DFT results

SevenNet-0 (machine-learned potential) predicts that NpAl3 in Pm-3m (uniaxial [110] strain of +4.5%, laterally clamped) (remark: not the ground state) has a lowest Γ-point phonon frequency excluding acoustic modes (imaginary reported as negative) of 75.41 1/cm. r2SCAN+rVV10 gives Cu12In3Sn in P4/mmm a N(E) within ~0.4 eV of E_F of 0.281 states/eV per atom. hybrid DFT (HSE06) predicts that Nb3Si in I-4 has a computed bandgap energy of 0.00 eV. In experiments on Nb3Si (Pm-3n), the band gap is 0 eV (a metal, no gap). r2SCAN+D3(BJ) gives C4H6 in C2/m (remark: doubtful) a directional harmonic mean hole mass ⟨1/m_h*⟩⁻¹ of 1.319 mₑ. DFT (PBEsol) gives Ba2PbZr3O9 in C2 ((100)-plane biaxial strain: +2.4%) a computed smallest valence-to-conduction band gap at the same k-point of 3.545 eV. DFT (r2SCAN) predicts that Rh3Cd2In in P4/mmm has an elastic stiffness c33 of 203.8 GPa, an elastic stiffness c44 of 96.07 GPa, a VRH Poisson's ratio of 0.319, a longitudinal wave velocity of the polycrystalline aggregate of 4.725 km s⁻¹, a S-wave velocity of the polycrystalline material of 2.438 km s⁻¹ and a Debye temperature from elastic constants of 320.6 K. DFT (PBEsol) gives Pb7SnSe8 in Fm-3m a longitudinal wave velocity of the polycrystalline aggregate of 3.398 km s⁻¹, a S-wave velocity of the polycrystalline material of 1.918 km s⁻¹ and a Debye temperature from elastic constants of 209.2 K. optB88-vdW predicts that Cl in I4/mmm has a N(E) within ~0.2 eV of E_F of 0.461 states/eV per atom and a ⟨v_F⟩ of 10.99 10⁵ m/s.